First-principles data

Ba2SnPbO6 in P4/mmm
functional: r²SCAN
mean atomic volume: 14.9 Å^3/atom

C<sub>3</sub>S<sub>8</sub> in P-1, at 1 GPa
functional: r2SCAN+D3(BJ)
mean atomic volume: 19.2 Å^3/atom
measured: C3S8 (P-1) at ambient pressure: volume 20.98 Å³/atom (diffraction)

HgCd4S3Se2 in Imm2
functional: r²SCAN
mean atomic volume: 26.9 Å^3/atom

C<sub>10</sub>H<sub>8</sub>Br<sub>2</sub>Cl<sub>2</sub>P<sub>2</sub>Pt in P-1
functional: rVV10
mean atomic volume: 13.8 Å^3/atom

Ni<sub>2</sub>AuSn<sub>4</sub> in R-3m, +1.2% biaxial strain in the (11-20) plane
functional: r²SCAN
mean atomic volume: 20.0 Å^3/atom

ZrMoSi2C4 in P3m1
functional: HSE
mean atomic volume: 12.4 Å^3/atom

Mn2Fe2Co3 in Cm
functional: MACE-MPA-0 (machine-learned potential)
mean atomic volume: 11.4 Å^3/atom

brownmillerite Sr2In2O5 in Ima2, -1.5% uniaxial strain along [010]
functional: HSE
mean atomic volume: 15.6 Å^3/atom
measured: unstrained Sr2In2O5 (Ima2): volume 15.46 Å³/atom (diffraction)